First-principles data

r2SCAN predicts that Sc2Zr5GeS14 (P-1, triclinic) has a fractional area of the dominant set of symmetry-equivalent faces on the Wulff polyhedron of 80 %, an equilibrium morphology flatness of 7.68, a Wulff shape elongation of 1.06 and an energy of formation of a 5 nm nanocrystal of -1.662 eV/atom. r2SCAN gives CsAsO3 (Pbcm, orthorhombic) a r2SCAN-calculated ε_inf of 2.87. r2SCAN predicts that the (100) surface of ScZrTe4 (P2/m) has a surface formation energy of 0.07 J m⁻². r2SCAN predicts that the (0001) CrRe3C2 surface (P-6m2, hexagonal) (nonmagnetic calculation) has a surface formation energy of 3.49 J m⁻². r2SCAN+rVV10 predicts that YRhTe (F-43m, cubic) has a bulk modulus of 110 GPa. r2SCAN+rVV10 predicts that the (010) Al4BiSb3 surface (Pmn21, orthorhombic) has a surface formation energy of 0.61 J m⁻². r2SCAN predicts that La3Cu5 (Pnma) has an E_form of -0.15 eV/atom. r2SCAN+rVV10 gives the (31-1) In3Te2Se2 surface (C2/m, monoclinic) a work function φ of 4.70 eV. r2SCAN predicts that HfCo2Si2 (Pbcm) has an E_form of -0.60 eV/atom. r2SCAN gives PbSn2O4 (P42/mbc, tetragonal) a r2SCAN-calculated ε_inf of 6.44. r2SCAN gives Fe9Ni16Hg4Bi (P4/mmm, tetragonal) a D_calc of 9.69 g cm⁻³, an energy relative to competing phases of 263 meV atom⁻¹, a cohesion energy of 3.85 eV/atom and a DOS(EF) of 0.67 per eV per atom. RPBE gives the (001) CsPt5Ga8 surface (P4/mbm, tetragonal) a work function φ of 1.53 eV. the study of doping limits (r2SCAN, against HSE06's band edges) predicts that Si3O6S (P21) has a p-type pinning energy relative to the VBM of -0.73 eV and an EC − EF at the n-type doping limit of 0.47 eV. r2SCAN+rVV10 predicts that K3InAs2 (Ibam, orthorhombic) has a shear modulus of 10 GPa and a Young's modulus E of 25 GPa. r2SCAN gives Ti47RuBeGe47 (Pm, monoclinic) a volume per atom of 15.8 Å^3/atom. r2SCAN predicts that the (21-31) ZrRuAs surface (P-62m, hexagonal) has a surface formation energy of 1.75 J m⁻². Experiment gives As4O6 (P21/c) a volume of 15.30 Å³/atom (diffraction). r2SCAN+rVV10 predicts that As4O6 (arsenic(III) oxide) (I-43m, cubic) has a volume per atom of 19.1 Å^3/atom. r2SCAN predicts that the (331) Y2RuCu surface (Fm-3m, cubic) has a surface formation energy of 1.33 J m⁻². r2SCAN gives LaY3Ge3 (R3c, rhombohedral) a bulk modulus of 65 GPa. r2SCAN gives MgAl2SnAs4 (I-4, tetragonal) a computed band gap of 1.15 eV. r2SCAN predicts that YWN3 (R-3c, rhombohedral) (nonmagnetic calculation) has a volume per atom of 11.9 Å^3/atom. r2SCAN gives Li3RaBa2Y2BiO9 (C2221) an E_form of -2.67 eV/atom. r2SCAN+rVV10 gives AgSbSe (Pnma, orthorhombic) an E_form of -0.09 eV/atom. In the lab, Bi2Se3 (hexagonal, R-3m) shows a density of 7.5 g/cm³ (298 K). vdW-DF3-opt2 gives Bi2Se3 (bismuth triselenide) (P-3c1, trigonal) a D_calc of 7.19 g cm⁻³ and an energy relative to competing phases of 17 meV atom⁻¹. HSE06 predicts that TlGaO2 (R32) has a computed band gap of 3.32 eV. r2SCAN predicts that the (001) Ta3Ni4Be2Si2 surface (Immm, orthorhombic) (nonmagnetic calculation) has a surface formation energy of 2.41 J m⁻². r2SCAN+rVV10 gives AgBeAlTe3 (Cc) (no spin) a D_calc of 5.30 g cm⁻³ and a cohesion energy of 3.42 eV/atom. the study of a defect (r2SCAN+rVV10, against HSE06's band edges) gives H in an interstitial position (H_{i}) in ZnSc2Se4 spinel a defect formation energy at mid-gap under the most favorable growth conditions of 1.36 eV. r2SCAN gives Al2TeO6 (P-31m, trigonal) a shear modulus of 178 GPa and a Young's modulus E of 431 GPa. r2SCAN gives Ti9O17 (P-1, triclinic) (remark: the magnetic order is undecided) a max. atomic moment of 0.29 μ_B, a magnetization of 0.04 T, an absolute spin polarisation at the Fermi level of 83 % and a lowest energy among non-FM spin configurations, referenced to FM of -2 meV per magnetic atom. r2SCAN gives GeV2O4 (Fd-3m) a bulk modulus of 193 GPa. r2SCAN gives PtGaAl (F-43m) a shear modulus of 31.8 GPa and a Young's modulus E of 88.8 GPa.